Q: What does PBEsol give for L12 TiCo3 (Pm-3m)?
A: The mean atomic volume is 11.2 A^3/atom.
In experiments on it, the volume is 11.38 Å³/atom (diffraction).

Q: What does PBE give for InGaAl2Sb4 (Cm)?
A: The ρ is 4.759 g cm⁻³, the average nearest-neighbor distance is 2.711 angstrom, the unit-cell edge length a is 14.84 angstrom, the length of lattice vector b is 4.472 angstrom, the length of lattice vector c is 7.748 angstrom and the angle between the a and c axes of the conventional cell is 100.0 degrees.

Task: estimate the optB88-vdW result for Li$_{5}$AgO$_{2}$S (P4/mmm) (-1.5% uniaxial strain along [100]).
Answer: electron effective mass m* 0.96 m_e

Q: What does PET-OMat-S (machine-learned potential) give for the scandium vanadium carbide ScVC$_{2}$ (R$\bar{3}$m)?
A: The enthalpy of formation is -0.48 eV atom⁻¹.

Task: estimate the PET-MAD-S 1.6 (machine-learned potential) result for the scandium gallium antimonide ScGaSb$_{2}$ (R$\bar{3}$m).
Answer: wavenumber of the lowest-lying optical phonon at the Brillouin zone centre (negative if imaginary) 91.76 cm-1

Q: What does SCAN give for cubic SrZrO3 (Pm-3m) (remark: doubtful)?
A: The orientationally averaged effective hole mass (harmonic average) is 1.264 m_e.

Q: What does r2SCAN+rVV10 give for GeSn$_{3}$C$_{4}$ (Pmm2)?
A: The ρ is 6.337 g cm⁻³, the average nearest-neighbor distance is 2.008 angstrom, the unit-cell edge length a is 2.683 angstrom, the length of lattice vector b is 2.985 angstrom, the length of lattice vector c is 15.60 angstrom and the Sn-site bond distance averaged over the first neighbor shell is 2.849 angstrom.

Q: What does PBEsol give for PdNi3Ge2Si2 (Pm) (+1% uniaxial strain along [001])?
A: The calculated VBM–CBM gap is 0.00 eV.

Q: What does PBE0@PBE give for the silver tantalum niobium oxide Ag$_{2}$TaNbO$_{6}$ (P4/mmm) (on the lattice of K2TaNbO6)?
A: The calculated lowest direct band-gap energy E$_{dir}$ is 4.056 eV.

Q: What does PET-OMAD-S (machine-learned potential) give for rock-salt zinc oxide (Fm$\bar{3}$m) (+1.5% biaxial strain in the (001) plane)?
A: The total energy per atom referenced to zero strain is 2.639 meV per atom and the mean in-plane stress (negative in compression) is 2.743 GPa.

Task: estimate the r2SCAN result for MnFe3 (P4/mmm) (remark: doubtful).
Answer: enthalpy of formation 0.11 eV atom⁻¹

Task: estimate the LDA result for SiO2 (P1).
Answer: electron effective mass m* 2.91 m_e
When SiO2 (amorphous) is measured, the electron mass is 0.5 m_e (film, tunnelling effective mass, thermally grown thin oxide, Fowler-Nordheim tunnelling).

Q: What does PBE+D3(BJ) give for SnSSe (P6$_{3}$mc) (on the lattice of ReSSe)?
A: The N(E) within ~0.2 eV of E$_{F}$ is 0.652 states/eV per atom.

Q: What does PBEsol give for SnSi$_{3}$C$_{2}$Ge$_{2}$ (Cm)?
A: The N(E) within ~0.2 eV of E$_{F}$ is 0.245 states/eV per atom.

Task: estimate the r2SCAN result for the zirconium niobium aluminum carbide ZrNb$_{3}$Al$_{2}$C$_{2}$ (P3m1) (at 3 GPa).
Answer: N(E) within ~0.2 eV of E$_{F}$ 0.364 states/eV per atom

Q: What does PBEsol give for clinopyroxene calcium magnesium metasilicate?
A: The wavenumber of the lowest-lying optical phonon at the Brillouin zone centre (negative if imaginary) is 109.7 cm-1, the average ε$_{∞}$ is 3.058 and the n$_{avg}$ (long-wavelength limit, mean over directions) is 1.749.
Experiment gives it a refractive index of 1.67 (diopside, at 589 nm, anisotropic crystal).